First-principles data

| crystal | space group | case | measured | theory | remark | computed bandgap energy [eV] |
|---|---|---|---|---|---|---|
| Li2MgGe | F-43m, no. 216 | - | - | DFT-HSE06 | - | 0.3 |
| Pb2BiO2 | C2/m, no. 12 | - | - | DFT-HSE06 | - | 0.9 |
| LiPaO3 | R3c | - | - | DFT-HSE06 | - | 5.2 |
| Cd(OH)2 | P-3m1 | - | Cd(OH)2 (P-3m1): band gap 4.45 eV (nanostructure, 40 nm, optical absorption) | r²SCAN+D4 | - | 2.3 |
| ErCo3Si2 | Imma, no. 74 | - | - | DFT-r2SCAN | 4f levels left out | 0.0 |
| Li2GeSeS2 | Cmc2_1, no. 36 | - | - | DFT-HSE06 | - | 3.2 |
| SrBi3Te4 | Pm-3m | - | - | DFT-r2SCAN | - | 0.0 |
| La3Ge2Br3 | P2_1/m, no. 11 | no spin | - | r²SCAN+rVV10 | - | 0.0 |
| Ca2CrN3 | P-1, no. 2 | - | - | DD-r²SCANH | - | 2.2 |
| rubidium azide (RbN3) | P4/mmm, no. 123 | - | - | DFT-HSE06 | - | 5.0 |
| Ca8As | P-3m1, no. 164 | - | - | DFT-r2SCAN | - | 0.0 |
| NaGeIO6 | P312, no. 149 | - | - | DD-r²SCANH with spin-orbit coupling | - | 6.4 |
| L21 TbPd2In | - | - | - | DFT-r2SCAN | 4f levels left out | 0.0 |
| Cu2ZnGa2Se5 | C2 | - | - | DFT-HSE06 | - | 1.4 |
| Sr2AuAs | Fm-3m | - | - | r²SCAN+rVV10 | - | 0.7 |
| La3Sc | Pm-3m, no. 221 | - | - | r²SCAN+rVV10 | - | 0.0 |